First-principles data

| Crystal | Space group | Case | Functional | Remark | Result | experiment |
|---|---|---|---|---|---|---|
| tetragonal Sr2FeTaO6 | P4/mmm | - | GGA-PBEsol | - | magnetic moment 0.3 μB/atom | - |
| Co3Pd | R-3m | -3% biaxial strain in the (0001) plane | GGA-PBEsol | - | V/N 11 Å³ per atom | - |
| trigonal Co2CuIn | P3m1 | - | PET-OMat-S (machine-learned potential) | - | second-order elastic constant C44 48.59 GPa; νH 0.377; longitudinal wave velocity of the polycrystalline aggregate 4.272 km s⁻¹; transverse acoustic velocity vT in polycrystalline form 1.899 km s⁻¹; θD^el 263.3 K | - |
| rock-salt BaS | Fm-3m | uniaxial [001] strain of +2%, laterally clamped | GGA-PBEsol | - | static k value 15 | unstrained BaS (Fm-3m): static permittivity = 11.3 |
| tetragonal LaCuOSe | P4/nmm | -1% equibiaxial strain in (001) | GGA-PBE | - | minimum optical phonon frequency ω_min at the Γ point (imaginary modes negative) 59.88 1/cm; relative permittivity εr (electronic contribution, averaged over directions) 8.082; directionally averaged long-wavelength refractive index 2.843 | - |
| orthorhombic Ca3Mn2O7 | Cmc21 | +1.5% strain applied along the [001] axis | r²SCAN | - | V/N 11 Å³ per atom | unstrained Ca3Mn2O7 (Cmc21): volume = 11.10 Å³/atom (298 K, diffraction) |
| α-Al2O3 | - | - | HSE06@PBE | - | calculated direct gap Eg,dir 7.978 eV | band gap = 8.8 eV (α (sapphire)) |
| HfP2S6 | Fdd2 | -1% biaxial strain in the (001) plane | r²SCAN | doubtful | electron effective mass 1.94 m₀ | - |
| FeCl3 | - | sheet | LDA+U | - | E_vac − E_CBM 6.0 eV | - |
| CoNiSi4 | P4/mmm | -1% biaxial strain in the (001) plane | GFN1-xTB (tight binding) | without LO-TO splitting | maximum zone-center phonon frequency (no LO-TO splitting) 363 1/cm | - |
| MoSSe | - | sheet | HSE06@PBE | - | calculated direct gap Eg,dir 2.262 eV | - |
| orthorhombic HfTi2SiO8 | Pmm2 | - | PW91 | - | hole eff. mass (directional harmonic avg.) 1.909 m₀ | - |
| rhombohedral Li8PbO6 | R-3 | P = 2.5 GPa | GGA-PBEsol | doubtful | hole eff. mass (directional harmonic avg.) 1.465 m₀ | - |
| monoclinic ordered SnS0.25Se1.75 | Pm | - | PBE+D3(BJ) | - | E_f -0.2 eV atom⁻¹ | - |
| trigonal TiSiC2 | P3m1 | +1% strain applied along the [0001] axis | GGA-PBE | - | minimum optical phonon frequency ω_min at the Γ point (imaginary modes negative) 193.6 1/cm | - |
| Fe2AsCl | - | sheet, +0.8% uniaxial strain along a shortest lattice vector | GGA-PBEsol | doubtful | work function Φ 5.3 eV | - |
| Nb2CAs MAX phase | - | -1.5% equibiaxial strain in (0001) | r²SCAN | - | V/N 14 Å³ per atom | - |
| cubic BaFeO3 | Pm-3m | spin-paired calculation | r²SCAN | - | relative energy vs. the run started from ferromagnetic order 1764 meV per Fe atom | - |
| VNbC2 | P-6m2 | at 15 GPa | GGA-PBE | - | lattice parameter along the a axis 2.907 Å; lattice constant c 5.460 Å; density 6.978 g/cc; mean nearest-neighbor separation 2.136 Å; shortest center-to-vertex distance in the V coordination polyhedron 2.108 Å; maximum distance from V to its first-shell neighbors 2.108 Å | - |
| cubic CsSnBr3 | Pm-3m | -1.2% equibiaxial strain in (111) | GLLB-SC | - | calculated energy gap 0.6 eV | - |
| trigonal ordered InSe0.75S0.25 | P3m1 | - | PBE+D3(BJ) | - | E_f -0.5 eV atom⁻¹ | - |
| hexagonal HfNi2Sb | P63/mmc | - | GGA-PBEsol | - | lattice parameter along the a axis 4.168 Å; lattice constant c 8.127 Å; density 11.34 g/cc; mean nearest-neighbor separation 2.561 Å | - |
| AgAu4In | P-6m2 | - | MACE-MPA-0 (machine-learned potential) | - | V/N 19 Å³ per atom | - |
| alpha-GeTe | - | - | GGA-PBE | - | V/N 28 Å³ per atom | GeTe (Fm-3m): volume = 26.81 Å³/atom (diffraction) |